Computed values

In experiments on Al2PdLi (Fm-3m), a = 6.046 Å (diffraction). Al2PdLi (space group Fm-3m) was studied in GGA-PBEsol, where its a-axis lattice constant equals 6.046 Å, its D_calc equals 5.029 g/cm3 and its mean nearest-neighbor separation equals 2.618 Å.

Within GGA-PBEsol, Sn4CuAu3 (space group P-3m1) (+2.4% uniaxial strain along [1-100]) is found to have an a-axis lattice constant of 4.339 Å, a unit cell dimension c of 10.80 Å, a D_calc of 10.87 g/cm3, a mean nearest-neighbor separation of 2.720 Å, a shortest Cu nearest-neighbour distance of 2.584 Å and a largest Cu–ligand distance in the first coordination shell of 2.767 Å.

Within GGA-PBEsol, ZnCa2O2Cl2 (space group I4/mmm) (at 10 GPa) is found to have an a-axis lattice constant of 3.854 Å, a unit cell dimension c of 13.60 Å, a D_calc of 4.082 g/cm3, a mean nearest-neighbor separation of 2.247 Å, a shortest Zn nearest-neighbour distance of 1.927 Å and a largest Zn–ligand distance in the first coordination shell of 1.927 Å.

Within r²SCAN, ordered Hf0.5Zr0.5SnS4 (space group C2/m) is found to have an a-axis lattice constant of 12.80 Å, a lattice constant b of 7.344 Å, a unit cell dimension c of 7.340 Å, a D_calc of 4.461 g/cm3, a mean nearest-neighbor separation of 2.552 Å and a β angle of the conventional unit cell of 124.5 deg.

Pt2Fe2HfMg (space group Imm2) (+2% biaxial strain in the (001) plane) was studied in GGA-PBE, where its a-axis lattice constant equals 4.926 Å, its lattice constant b equals 5.487 Å, its unit cell dimension c equals 7.133 Å, its D_calc equals 12.14 g/cm3, its mean nearest-neighbor separation equals 2.638 Å and its shortest Pt nearest-neighbour distance equals 2.560 Å.

Within GGA-PBE, ordered Hf0.5Zr0.5O2 (space group R-3m) is found to have an a-axis lattice constant of 3.603 Å, a unit cell dimension c of 17.65 Å, a D_calc of 8.377 g/cm3, a mean nearest-neighbor separation of 2.201 Å and a shortest interatomic distance involving Zr of 2.210 Å.

Within GGA-PBE, BiPbZn2 (space group Pm) is found to have an a-axis lattice constant of 4.328 Å, a lattice constant b of 4.243 Å, a unit cell dimension c of 5.715 Å, a D_calc of 9.289 g/cm3, a mean nearest-neighbor separation of 2.830 Å and a β angle of the conventional unit cell of 111.3 deg.

L10 PdNi (P4/mmm order with 67% unlike pairs) was studied in GGA-PBEsol, where its a-axis lattice constant equals 2.661 Å, its unit cell dimension c equals 10.67 Å, its D_calc equals 10.89 g/cm3 and its mean nearest-neighbor separation equals 2.589 Å.

Measurements on LiPN2 (I-42d) find a = 4.575, c = 7.118 Å (quoted from Schnick and Luecke). LiPN2 (space group I-42d) was studied in GGA-PBE, where its a-axis lattice constant equals 4.560 Å, its unit cell dimension c equals 7.322 Å, its D_calc equals 2.876 g/cm3, its mean nearest-neighbor separation equals 1.765 Å, its shortest P nearest-neighbour distance equals 1.653 Å and its largest P–ligand distance in the first coordination shell equals 1.653 Å.

Within GGA-PBE, Fe2Ta2Hf2C (space group I-4m2) is found to have an a-axis lattice constant of 8.355 Å and a unit cell dimension c of 11.94 Å.

HfBaH6 (space group R-3m) (at 3 GPa) was studied in GGA-PBE, where its a-axis lattice constant equals 3.556 Å, its unit cell dimension c equals 19.50 Å, its D_calc equals 7.510 g/cm3, its mean nearest-neighbor separation equals 2.026 Å, its shortest Hf nearest-neighbour distance equals 1.950 Å and its largest Hf–ligand distance in the first coordination shell equals 2.156 Å.

InGaAsP (space group Pmm2) was studied in GGA-PBE, where its a-axis lattice constant equals 4.110 Å, its lattice constant b equals 4.138 Å, its unit cell dimension c equals 5.886 Å, its D_calc equals 4.817 g/cm3 and its mean nearest-neighbor separation equals 2.486 Å.

Within r²SCAN, ordered Ta0.5Nb0.5N (space group Pmma) (-1% uniaxial strain along [010]) is found to have an a-axis lattice constant of 5.618 Å, a lattice constant b of 2.932 Å, a unit cell dimension c of 5.147 Å, a D_calc of 11.83 g/cm3, a mean nearest-neighbor separation of 2.206 Å and a shortest Ta nearest-neighbour distance of 2.208 Å.

Within GGA-PBE, NaCr4Bi12 (space group Immm) is found to have an a-axis lattice constant of 9.982 Å, a lattice constant b of 9.999 Å and a unit cell dimension c of 10.00 Å.

Within PBE+U, Ni3SrSi4O12 (space group C2) is found to have an a-axis lattice constant of 9.882 Å, a lattice constant b of 9.111 Å, a unit cell dimension c of 5.291 Å and a β angle of the conventional unit cell of 107.0 deg.

Within DFT-LDA, Er2CuAl3 (space group R-3m) is found to have an a-axis lattice constant of 5.421 Å, a unit cell dimension c of 12.68 Å, a D_calc of 7.396 g/cm3, a mean nearest-neighbor separation of 2.786 Å, a shortest Cu nearest-neighbour distance of 2.629 Å and a largest Cu–ligand distance in the first coordination shell of 2.629 Å.